Computed values

When AlBPSb in #25 is calculated with PBE, the density of states within about 0.2 eV of the Fermi level is 0.290 states/eV per atom and the mean Fermi velocity is 5.128 10⁵ m/s. When an atomically thin sheet of Hf2Se6V (strained -1.2% along both in-plane axes) is calculated with PBEsol, the density of states within about 0.2 eV of the Fermi level is 0.489 states/eV per atom, the spin polarisation near the Fermi level is 72.93 %, the largest spin moment on one atom is 1.069 μB, the energy relative to the unstrained cell is 2.764 meV/atom and the mean in-plane stress, positive in tension is -1.000 N/m. We ran PBEsol on AgLiSe in #129 and found that its formation energy is -0.56 eV/atom. As measured, Si (Fd-3m) at ambient pressure has a smallest direct gap of 3.4 eV (300 K). We ran r2SCAN+rVV10 on diamond-structure silicon (pressurized to 1.5 GPa) and found that its theoretical smallest direct gap is 2.756 eV. Experimentally, ZnS (F-43m) has a volume of 19.09 Å³/atom (diffraction). When zinc-blende ZnS in F-43m is calculated with LDA, the volume is 19.0 Å³/atom. When Fe4SeTe3 in P4mm is calculated with PBE+D3(BJ), the volume is 19.6 Å³/atom. When cubic perovskite potassium tantalate (-3% biaxial (001) strain at constant perpendicular cell length) is calculated with PET-OMat-S (machine-learned potential), the lowest optical phonon at the zone centre (negative if imaginary) is -113.9 cm⁻¹. When Mn2FeSSe2 in P3m1 is calculated with LDA, the net magnetic moment is 1.54 μB/atom. In the lab, BRe3 (Cmcm) at ambient pressure shows a volume of 12.21 Å³/atom (diffraction). When BRe3 in #63 (pressurized to 6 GPa) is calculated with PET-OMat-S (machine-learned potential), the volume is 12.4 Å³/atom. As measured, CoPt (P4/mmm) has a formation enthalpy of -25 kJ/mol, or -0.13 eV/atom (thermochemical compilation). We ran RPBE on CoPt in #221 and found that its formation energy is 0.06 eV/atom. When CrSi2 (P6422) is measured, the band gap is 0.3 eV (300 K). When C40 chromium disilicide is calculated with PBEsol, the theoretical band gap is 0.34 eV. When Ba2O6TaTi in #123 (biaxial ε_∥ = -2.25%, (001) plane) is calculated with rev-vdW-DF2, the density of states within about 0.2 eV of the Fermi level is 0.228 states/eV per atom. When O5Tl6V in #107 is calculated with PBE+U, the net magnetic moment is 0.00 μB/atom. When Cu (copper) in #139 is calculated with MACE-MPA-0 (machine-learned potential), the energy relative to the bcc structure is -0.75 meV/atom. When MnF2 (P42/mnm) is measured, the ordered moment is 5 μB (rutile, for Mn). We ran PBE+U on rutile-type manganese(II) fluoride and found that its largest spin moment on one atom is 4.551 μB. We ran r2SCAN on Co3NiSi4 in #4 (+4.5% biaxial (100) strain at constant perpendicular cell length) (remark: doubtful: the average over energy may be far from the value at the Fermi level itself, and can even change the other way) and found that its density of states within about 0.4 eV of the Fermi level is 0.406 states/eV per atom. We ran PBE on CdHgSeTe in #156 and found that its lattice constant a is 4.545 Å, its lattice constant c is 7.444 Å, its density is 6.479 g/cm³ and its mean distance to the nearest neighbour is 2.750 Å. We ran PBEsol on AlIn2PSb2 in #8 and found that its formation energy is -0.14 eV/atom. When AgAu2Sn in #187 is calculated with r2SCAN, the density of states within about 0.2 eV of the Fermi level is 0.488 states/eV per atom and the mean Fermi velocity is 7.991 10⁵ m/s. We ran PBEsol on TiSiO4 in P2 (-1.5% uniaxial strain along [001]) and found that its longest distance from O to its first shell of neighbours is 1.812 Å and its mean transverse strain is 0.085 %. We ran LDA on O6PbSnSrTi in #25 (biaxial ε_∥ = -3%, (001) plane) (remark: doubtful) and found that its energy relative to the unstrained cell is 22.88 meV/atom. We ran PBEsol on C5Hf4V in #166 (cell parameters taken from Ta4VC5) and found that its mean distance to the nearest neighbour is 2.181 Å and its mean distance from the Hf site to its 6 nearest neighbours is 2.217 Å. When Co2GeP in #187 is calculated with PET-OMat-S (machine-learned potential), the bulk modulus is 167 GPa. We ran HSE06 on C7HfSi6 in #160 and found that its theoretical smallest direct gap is 2.041 eV. When ordered Ge0.5Si0.5O2 in #164 is calculated with r2SCAN, the theoretical smallest direct gap is 4.664 eV. When BSeW4 in #119 is calculated with PET-MAD-S 1.6 (machine-learned potential) (remark: without LO-TO splitting), the highest zone-center phonon frequency is 523 cm-1. We ran PBEsol on Sn (tin) in #129 (+2% strain along [001], no Poisson relaxation) and found that its density of states within about 0.4 eV of the Fermi level is 0.544 states/eV per atom, its highest zone-centre vibration of the computed cell is 105.1 cm⁻¹, its energy relative to the unstrained cell is 22.45 meV/atom and its uniaxial stress, positive in tension is 0.922 GPa. When Ga2Ge2Te5 in #164 is calculated with LDA, the formation energy is -0.13 eV/atom. When MoSe2Te2W in #156 (pressurized to 1.5 GPa) is calculated with optB88-vdW, the theoretical smallest direct gap is 1.235 eV. We ran SevenNet-0 (machine-learned potential) on Ba2SnTiO6 in P4/mmm and found that its volume is 13.9 Å³/atom. We ran WC on BaCdFP in #129 and found that its volume is 21.5 Å³/atom. When Li7NbO6 in R3 (+2% biaxial strain in the (10-10) plane) is calculated with PBE (remark: doubtful), the hole mass (harmonic mean over directions) is 1.317 m_e.